First-principles data

Task: estimate the r2SCAN+U result for Fe<sub>4</sub>B<sub>6</sub>O<sub>13</sub> in I-42m.
Answer: bulk modulus K 191 GPa

Q: What does r²SCAN give for hexagonal Ir6GdLaB4 in P6/mmm?
A: The bulk modulus K is 249 GPa.

Task: estimate the r²SCAN result for Pd2PbSn3 in R3m.
Answer: bulk modulus K 82 GPa

Q: What does r²SCAN give for Ni<sub>6</sub>Al<sub>3</sub>Si in R3m?
A: The bulk modulus K is 195 GPa.

Task: estimate the r2SCAN+rVV10 result for triclinic Sc2HgSe4 in P-1.
Answer: bulk modulus K 38 GPa

Q: What does r2SCAN+rVV10 give for cubic Ag<sub>2</sub>WO<sub>4</sub>?
A: The bulk modulus K is 91 GPa.

Task: estimate the GGA-PBE result for rutile VO<sub>2</sub>.
Answer: bulk modulus K 226 GPa
When VO2 (monoclinic M1, P21/c) is measured, the bulk modulus is 194 GPa (single crystal, 300 K, single-crystal XRD equation of state).

Task: estimate the r²SCAN result for Ni3Be in P4/mmm (no spin).
Answer: bulk modulus K 214 GPa

Task: estimate the r2SCAN+rVV10 result for TiF<sub>4</sub> in P2<sub>1</sub>/m (ISPIN = 1).
Answer: bulk modulus K 30 GPa

Task: estimate the r²SCAN result for Cs<sub>2</sub>Ga<sub>2</sub>Sn<sub>3</sub>O<sub>10</sub> in C2/m.
Answer: bulk modulus K 122 GPa

Q: What does r²SCAN give for SrEuCo<sub>4</sub>As<sub>4</sub> in Cmmm?
A: The bulk modulus K is 74 GPa.

Q: What does GGA-PBE give for perovskite HgTiO<sub>3</sub> in R-3c?
A: The bulk modulus K is 181 GPa.

Task: estimate the r2SCAN+rVV10 result for Rb<sub>2</sub>NaAu<sub>3</sub>Bi<sub>2</sub> in P2/m.
Answer: bulk modulus K 23 GPa

Task: estimate the r²SCAN result for Ti6SnBAs in P-6 (no spin).
Answer: bulk modulus K 143 GPa

Task: estimate the r2SCAN+U result for UBO<sub>4</sub> in I4<sub>1</sub>/amd.
Answer: bulk modulus K 230 GPa

Task: estimate the r²SCAN result for K<sub>2</sub>CmF<sub>6</sub> in Immm.
Answer: bulk modulus K 44 GPa

Task: estimate the r²SCAN result for LaAlSi in P-6m2.
Answer: bulk modulus K 80 GPa

Q: What does r²SCAN give for Fe<sub>8</sub>Ga<sub>2</sub>C in Cmmm?
A: The bulk modulus K is 154 GPa.

Q: What does r2SCAN+rVV10 give for Ge<sub>2</sub>SiO<sub>6</sub> in P4<sub>2</sub>/mnm?
A: The bulk modulus K is 278 GPa.

Q: What does r²SCAN give for ScMg<sub>5</sub>Au<sub>4</sub> in Pmn2<sub>1</sub>?
A: The bulk modulus K is 80 GPa.

Task: estimate the r²SCAN result for Pr<sub>2</sub>Lu<sub>3</sub>Au<sub>4</sub> in P6<sub>3</sub>/mcm.
Answer: bulk modulus K 63 GPa

Task: estimate the GGA-PBE result for Na<sub>5</sub>InO<sub>4</sub> in Pmmn.
Answer: bulk modulus K 49 GPa

Q: What does r2SCAN+rVV10 give for ZnCN2 in I-42d?
A: The bulk modulus K is 81 GPa.

Task: estimate the GGA-PBE result for Pt<sub>2</sub>Ga in Pnma.
Answer: bulk modulus K 196 GPa